Calculated properties

magnesite (magnesium carbonate) (R-3c, No. 167), -1.5% uniaxial strain parallel to [1-100] by r²SCAN (remark: without LO-TO splitting) => maximum zone-center phonon frequency (no LO-TO splitting) 1468 cm-1 [lab value: unstrained MgCO3 (R-3c): highest zone-centre phonon 1446 cm⁻¹ (single crystal, Raman)]
Au₅In (P-6m2, No. 187) by PET-MAD-S 1.6 (machine-learned potential) (remark: without LO-TO splitting) => maximum zone-center phonon frequency (no LO-TO splitting) 153 cm-1
pentacopper silicide (R32, No. 155), constrained to the Cu₅Ge lattice by PBEsol (remark: without LO-TO splitting) => maximum zone-center phonon frequency (no LO-TO splitting) 261 cm-1
Ba2N (P4/nmm), on the lattice of Ba2O by PBEsol (remark: without LO-TO splitting) => maximum zone-center phonon frequency (no LO-TO splitting) 508 cm-1
Ta₄W (R-3m, No. 166) by r²SCAN (remark: without LO-TO splitting) => maximum zone-center phonon frequency (no LO-TO splitting) 174 cm-1
Ag₃Pt₅ (Amm2, No. 38) by EAM (force field) (remark: without LO-TO splitting) => maximum zone-center phonon frequency (no LO-TO splitting) 213 cm-1
MoAg₃ (Pmmm, No. 47) by PET-OMat-S (machine-learned potential) (remark: without LO-TO splitting) => maximum zone-center phonon frequency (no LO-TO splitting) 193 cm-1
Ag₂PbSeTe₂ (Cmc2₁, No. 36) by PET-MAD-S 1.6 (machine-learned potential) (remark: without LO-TO splitting) => maximum zone-center phonon frequency (no LO-TO splitting) 151 cm-1
Zr2AlC (R-3m) by PET-OMat-S (machine-learned potential) (remark: without LO-TO splitting) => maximum zone-center phonon frequency (no LO-TO splitting) 565 cm-1
Al₃N₂As (P3m1, No. 156), constrained to the Al₃N₂P lattice by r²SCAN (remark: without LO-TO splitting) => maximum zone-center phonon frequency (no LO-TO splitting) 791 cm-1
B1 indium mononitride by PET-OMAD-S (machine-learned potential) (remark: without LO-TO splitting) => maximum zone-center phonon frequency (no LO-TO splitting) 296 cm-1 [lab value: InN (F-43m): highest zone-centre phonon 457 cm⁻¹ (film, Raman scattering)]
ordered Ga₀.₅Al₀.₅P (R3m, No. 160) by r²SCAN (remark: without LO-TO splitting) => maximum zone-center phonon frequency (no LO-TO splitting) 443 cm-1
HfPt₂Cu (I4/mmm, No. 139) by PBEsol (remark: without LO-TO splitting) => maximum zone-center phonon frequency (no LO-TO splitting) 177 cm-1
CoPt₅ (P4/mmm, No. 123) by r²SCAN (remark: without LO-TO splitting) => maximum zone-center phonon frequency (no LO-TO splitting) 243 cm-1
CdHgZnTe₃ (Pmm2, No. 25) by r²SCAN (remark: without LO-TO splitting) => maximum zone-center phonon frequency (no LO-TO splitting) 179 cm-1
UCdNAs (R-3m, No. 166) by PET-OMat-S (machine-learned potential) (remark: without LO-TO splitting) => maximum zone-center phonon frequency (no LO-TO splitting) 453 cm-1
fluorite ceric oxide, +0.8% uniaxial strain parallel to [110] by PBEsol (remark: without LO-TO splitting) => maximum zone-center phonon frequency (no LO-TO splitting) 436 cm-1 [lab value: unstrained CeO2 (cubic fluorite, Fm-3m): highest zone-centre phonon 464 cm⁻¹ (ceramic, 300 K, Raman scattering)]
Hg₂GeTe₄ (I-4, No. 82) by SevenNet-l3i5 (machine-learned potential) (remark: without LO-TO splitting) => maximum zone-center phonon frequency (no LO-TO splitting) 208 cm-1
ordered Mg₀.₂₅Cd₀.₇₅Se₀.₅Te₀.₅ (Cmm2, No. 35) by PET-OMAD-S (machine-learned potential) (remark: without LO-TO splitting) => maximum zone-center phonon frequency (no LO-TO splitting) 267 cm-1
cubic boron nitride, +0.75% shear deformation between [110] and [001] by LDA (remark: without LO-TO splitting) => maximum zone-center phonon frequency (no LO-TO splitting) 1087 cm-1 [lab value: unstrained BN (zinc blende, F-43m): highest zone-centre phonon 1055 cm⁻¹ (UV Raman)]
CaMnRhP₂ (I-4m2, No. 119), -1% uniaxial strain parallel to [100] by HSE06 (remark: without LO-TO splitting) => maximum zone-center phonon frequency (no LO-TO splitting) 410 cm-1
In₄P₃Bi (P-43m, No. 215) by r²SCAN (remark: without LO-TO splitting) => maximum zone-center phonon frequency (no LO-TO splitting) 291 cm-1
TiAgZnAl (Pmmm, No. 47) by LDA (remark: without LO-TO splitting) => maximum zone-center phonon frequency (no LO-TO splitting) 350 cm-1
Te₂Se (R3m, No. 160), +1.2% (0001) biaxial strain by r²SCAN+D3(BJ) (remark: without LO-TO splitting) => maximum zone-center phonon frequency (no LO-TO splitting) 198 cm-1
MgHg₆Se₅Te₂ (R3m, No. 160) by r²SCAN (remark: without LO-TO splitting) => maximum zone-center phonon frequency (no LO-TO splitting) 304 cm-1
BaLaCu₄ (P6/mmm, No. 191) by PBEsol (remark: without LO-TO splitting) => maximum zone-center phonon frequency (no LO-TO splitting) 172 cm-1
Sr6AsN (C2/m), -1% uniaxial strain along [100] by PBEsol (remark: without LO-TO splitting) => maximum zone-center phonon frequency (no LO-TO splitting) 273 cm-1
TiPtCuIn (F-43m) by PET-OMat-S (machine-learned potential) (remark: without LO-TO splitting) => maximum zone-center phonon frequency (no LO-TO splitting) 191 cm-1
GaB₃N₄ (Pm, No. 6) by r²SCAN (remark: without LO-TO splitting) => maximum zone-center phonon frequency (no LO-TO splitting) 1242 cm-1
LaCuC2 (Amm2) by PBEsol (remark: without LO-TO splitting) => maximum zone-center phonon frequency (no LO-TO splitting) 1365 cm-1
CrB-type nickel monoboride, +4.5% shear deformation between [010] and [100] by r²SCAN (remark: without LO-TO splitting) => maximum zone-center phonon frequency (no LO-TO splitting) 796 cm-1
Cd₂MnS₃ (P6₃mc, No. 186), +3% (11-20) biaxial strain by PET-OMat-S (machine-learned potential) (remark: not the ground state; without LO-TO splitting) => maximum zone-center phonon frequency (no LO-TO splitting) 294 cm-1